First-principles data

With DFT-HSE06, we obtain for Cs2HgSe2 in Pbam a cell volume per atom of 42.9 Å³ per atom. In experiments on it, the volume is 39.83 Å³/atom (100 K, diffraction). With SCAN, we obtain for pyrochlore La2Hf2O7 in Fd-3m a cell volume per atom of 14.1 Å³ per atom. With RPBE, we obtain for Mn5Si3-type Y₅Si₃ a cell volume per atom of 25.3 Å³ per atom. Calculations on Na₂Ga₂GeS₆ in Fdd2 with DFT-HSE06 yield a cell volume per atom of 24.1 Å³ per atom. In experiments on it, the volume is 23.31 Å³/atom (293 K, diffraction). Calculations on tolbachite (CuCl2) in C2/m with BEEF-vdW yield a cell volume per atom of 25.9 Å³ per atom. As measured, it has a volume of 21.92 Å³/atom (diffraction). Calculations on RbY(TeO₃)₂ in Pnma with B3LYP yield a cell volume per atom of 19.9 Å³ per atom. Experimentally, it has a volume of 17.90 Å³/atom (298 K, diffraction). Calculations on Pb₇Bi₄Se₁₃ in C2/m with LAK yield a cell volume per atom of 32.5 Å³ per atom. When it is measured, the volume is 28.43 Å³/atom (100 K, diffraction). With rVV10, we obtain for Er3Al5O12 in Ia-3d a cell volume per atom of 11.0 Å³ per atom. Experiment gives Er3Al5O12 (Ia-3d) a volume of 10.75 Å³/atom (295 K, diffraction).